Formula  Space group  System  Theory  Remark  Result  measured
ZnBeGe2N4 (100) surface  Pc, no. 7  -  DFT (r2SCAN)  -  E_surf 1.94 J m⁻²  -
Cu3FeS8  R-3, no. 148  -  the RPA on a reaction (on r²SCAN's orbitals, with some energies from r²SCAN+rVV10)  from its rivals  RPA-calculated mean Li half-cell voltage on discharge to 0.05 V 2.11 V  -
HfTi3C4  R-3m  -  DFT (r2SCAN)  -  elastic shear modulus 189 GPa; Young modulus 454 GPa  -
Ba2PbO3 (100) surface  P21/c, no. 14  -  DFT (r2SCAN)  -  IP 3.35 eV  -
Th2C  Fd-3m, no. 227  spin polarisation off  DFT (r2SCAN)  -  volume 25.2 Å³/atom  -
Ca5Al9  R-3m, no. 166  -  r²SCAN+rVV10  -  total magnetic moment per atom 0.00 μ_B/atom  -
Ti8AlC4 (110) surface  I4/m, no. 87  -  DFT (r2SCAN)  -  electron work function 3.39 eV  -
double perovskite Cs2KInF6  -  -  DFT (r2SCAN)  -  density 4.47 g/cm^3; energy relative to competing phases -39 meV per atom; cohesive energy E_c 4.01 eV atom⁻¹  -
CaO3  Aea2, no. 41  -  hybrid DFT (HSE06)  -  calculated direct band gap 4.68 eV  -
CeCrN2  P21/c  -  DFT (r2SCAN)  -  site magnetic moment (max.) 2.19 Bohr magnetons; J_s 0.00 T; energy gain of the FM state over the most stable alternative spin configuration -245 meV per magnetic atom  -
Ba3V4O13  C2/c, no. 15  -  r²SCAN+U  -  calculated direct band gap 3.46 eV  -
BaIn6 (201) surface  P4/nbm, no. 125  -  DFT (r2SCAN)  -  E_surf 0.48 J m⁻²  -
Cu2ZnSiSe2S2  C2, no. 5  -  DFT (r2SCAN)  -  elastic shear modulus 35 GPa; Young modulus 91 GPa  -
sodium yttrium oxide  C2/c, no. 15  -  DFT (r2SCAN)  -  volume 13.6 Å³/atom  volume 13.62 Å³/atom (diffraction)
Co2P3O10  P-1  -  r²SCAN+U+rVV10  -  incompressibility 45 GPa  -
Fe2AuGaTe4  I-42m  -  r²SCAN+rVV10  -  formation energy per atom -0.09 eV atom⁻¹  -